First-principles data

intermetallic BaIn<sub>2</sub> (Imma, No. 74) was studied in GGA-PBEsol, where its volume equals 31.1 Å³ per atom.

RbKBr<sub>2</sub> (rubidium potassium bromide) (R-3m, No. 166) was studied in HSE06 hybrid DFT, where its volume equals 39.7 Å³ per atom.

Within GGA-PBEsol, AgPt (P4/nmm) is found to have a volume of 15.7 Å³ per atom.

Mo<sub>2</sub>TaVC<sub>4</sub> (molybdenum tantalum vanadium carbide) (R-3m, No. 166) (at the lattice parameters of Ti<sub>2</sub>TaVC<sub>4</sub>) was studied in r2SCAN meta-GGA, where its mean distance to the closest neighbouring atom equals 2.149 angstrom and its average of the 6 shortest interatomic distances from the Mo site equals 2.178 angstrom.

Within r2SCAN meta-GGA, CsAgCaTe<sub>2</sub> (cesium silver calcium telluride) (I-4m2, No. 119) (remark: without LO-TO splitting) is found to have an ω<sub>max</sub>(Γ) of 216 cm⁻¹.

MgGaInSe<sub>2</sub>Te<sub>2</sub> (C2, No. 5) was studied in GGA-PBEsol, where its bulk elastic modulus equals 30 GPa.

CuIn<sub>4</sub>AlTe<sub>8</sub> (copper indium aluminum telluride) (P-42m, No. 111) was studied in GGA-PBEsol, where its ΔH<sub>f</sub> equals -0.27 eV per atom.

Within GGA-PBEsol, IrGe<sub>2</sub> (iridium germanide) (Fm-3m, No. 225) is found to have a volume of 17.2 Å³ per atom.

SrAg<sub>2</sub>GeS<sub>3</sub>Se (P1, No. 1) was studied in GGA-PBEsol, where its unit-cell parameter a equals 6.142 angstrom, its b lattice parameter equals 6.171 angstrom, its lattice constant c equals 6.178 angstrom, its calculated density equals 5.094 g/cm³, its mean distance to the closest neighbouring atom equals 2.417 angstrom and its average distance between Ag and its 5 nearest neighbours equals 2.673 angstrom.

Measurements on unstrained C (diamond, Fd-3m) find a band gap of 5.5 eV (298 K). C (Fd-3m) (-1.5% uniaxial strain along [110], other dimensions held) was studied in HSE06 hybrid DFT, where its computed E<sub>g</sub> equals 5.28 eV.

Within HISS, RhGaS (Pmn21) is found to have a volume of 16.0 Å³ per atom.

PbHg<sub>2</sub>ZnSe<sub>4</sub> (lead mercury zinc selenide) (Pm, No. 6) was studied in HSE06 hybrid DFT, where its calculated density equals 7.011 g/cm³, its mean distance to the closest neighbouring atom equals 2.604 angstrom, its unit-cell parameter a equals 7.456 angstrom, its b lattice parameter equals 4.272 angstrom, its lattice constant c equals 7.399 angstrom and its cell angle beta (conventional cell) equals 95.98 deg.

Zr<sub>3</sub>CuAu<sub>2</sub>Ga<sub>3</sub>Sn<sub>3</sub> (P-1, No. 2) (-3% (010) biaxial strain) was studied in DFT-LDA, where its average DOS within approximately ±0.4 eV of the Fermi level equals 0.426 states/eV per atom.

KLaS2 (R-3m) (+3% uniaxial strain along [1-100], other dimensions held) was studied in r2SCAN meta-GGA, where its computed E<sub>g</sub> (direct) equals 3.292 eV.

Ca<sub>3</sub>SeC<sub>3</sub> (Cmmm, No. 65) was studied in PET-MAD-S 1.6+D3(BJ) (machine-learned potential), where its volume equals 20.7 Å³ per atom.

In experiments on unstrained Lu2Si2O7 (C2/m), the optical gap is 7.15 eV (10 K, exciton peak in synchrotron VUV luminescence excitation). Lu<sub>2</sub>Si<sub>2</sub>O<sub>7</sub> (C2/m, No. 12) (+3% (100) biaxial strain) was studied in DD-RSH-CAM+SOC, where its computed E<sub>g</sub> equals 8.58 eV.

AgInGa<sub>4</sub>Te<sub>3</sub>SSe<sub>4</sub> (Cm, No. 8) was studied in B3LYP, where its computed E<sub>g</sub> equals 1.62 eV.

Within r²SCAN+D3(BJ), BaBi<sub>2</sub>S<sub>6</sub> (barium bismuth sulfide) (P-31m, No. 162) (remark: doubtful: it includes the strain energy of another functional's geometry) is found to have a ΔH<sub>f</sub> of -0.47 eV per atom.

Within MACE-MPA-0 (machine-learned potential), intermetallic Ba<sub>2</sub>Cu<sub>3</sub>Ga (Pmm2, No. 25) is found to have a bulk elastic modulus of 33 GPa.

Within r2SCAN meta-GGA, CaTe (calcium telluride) (P6<sub>3</sub>/mmc, No. 194) (at a pressure of 1.5 GPa) is found to have a lowest zone-center optical phonon frequency (negative if imaginary) of 89.72 cm⁻¹, a mean electronic dielectric constant ε<sub>∞</sub> of 5.961, a polarization-averaged long-wavelength refractive index of 2.442 and a Δn (n<sub>e</sub> − n<sub>o</sub>) of 0.008.

AuAlSe2 (P42/m) was studied in r²SCAN+D3(BJ), where its hole effective mass (harmonic mean over directions) equals 0.719 m_e.

Within r2SCAN meta-GGA, intermetallic CoPdAgIn (Pmmm, No. 47) is found to have a ΔH<sub>f</sub> of -0.06 eV per atom.

Fr<sub>2</sub>NbOF<sub>5</sub> (I4mm, No. 107) was studied in GGA-PBEsol, where its bulk elastic modulus equals 14 GPa.

Within r2SCAN meta-GGA, intermetallic CrCu<sub>5</sub> (Cmmm, No. 65) (remark: not the ground state) is found to have a unit-cell parameter a of 3.679 angstrom, a b lattice parameter of 10.83 angstrom, a lattice constant c of 3.647 angstrom, a calculated density of 8.448 g/cm³ and a mean distance to the closest neighbouring atom of 2.541 angstrom.